According to r2SCAN meta-GGA, Mg3S2Se (R3) has a volume per atom of 23.7 Å³ per atom. According to PET-OMat-S (machine-learned potential), MnFeGa₂ (P4/mmm, No. 123) has a Voigt–Reuss–Hill shear modulus of 48.14 GPa, an aggregate Young's modulus Y (VRH) of 124.2 GPa, an elastic stiffness constant C11 of 202.0 GPa, an elastic stiffness constant C12 of 24.52 GPa, an elastic stiffness constant C13 of 77.12 GPa and an elastic stiffness constant C33 of 129.2 GPa. At the DFT-LDA level, ordered NbW₀.₅Mo₀.₅ (P2/m, No. 10) (-3.6% (100) biaxial strain) shows a longest W–X distance (X = first-shell neighbor) of 2.888 angstrom and an out-of-plane strain ε_⊥ for the (100) orientation of 5.080 %. According to PET-OMat-S (machine-learned potential), HfTaNbN₃ (Imm2, No. 44) (+1.2% uniaxial deformation along [001]) has a volume per atom of 11.3 Å³ per atom. At the GGA-PBE level, Sb₂FeGaO₆ (R3, No. 146) (remark: doubtful) shows a calculated band gap of 0.70 eV. At the r2SCAN meta-GGA level, 51R-carborundum (+1.5% (0001) biaxial strain) shows a volume per atom of 10.6 Å³ per atom. In experiments on unstrained SiC (51-layer polytype, R3m), the volume is 10.34 Å³/atom (diffraction). According to DFT-LDA, c-boron nitride has a calculated smallest direct gap of 8.832 eV. In experiments on BN (hexagonal layered, P63/mmc), the smallest direct gap is 6.36 eV (film, 300 K, photocurrent excitation spectroscopy). According to r2SCAN meta-GGA, LaAsP₂ (C2/m, No. 12) has a calculated band gap of 0.00 eV. At the GGA-PBE level, scheelite-type zirconium orthogermanate shows a volume per atom of 10.7 Å³ per atom. Experimentally, it has a volume of 10.41 Å³/atom (diffraction). According to GGA-PBEsol, MgMn₆Sn₆ (P6/mmm, No. 191) has a ρ of 8.086 g/cm³, a mean nearest-neighbour (NN) spacing of 2.707 angstrom, a lattice parameter a of 5.363 angstrom, a lattice parameter c of 8.792 angstrom and an average distance from the Mg site to its 20 nearest neighbors of 3.289 angstrom. When MgMn6Sn6 (P6/mmm) is measured, a = 5.517, c = 9.032 Å (powder, X-ray diffraction). At the GGA-PBEsol level, cubic lead(II) titanate (Pm-3m, No. 221) (starting from the Pm-3m structure) shows a volume per atom of 12.1 Å³ per atom. In the lab, PbTiO3 (P4mm) shows a volume of 12.68 Å³/atom (298 K, diffraction). According to GGA-PBEsol, ordered Sn₂.₅Ge₀.₅C₂ (R3m, No. 160) (pressurized to 5 GPa) has a volume per atom of 17.1 Å³ per atom.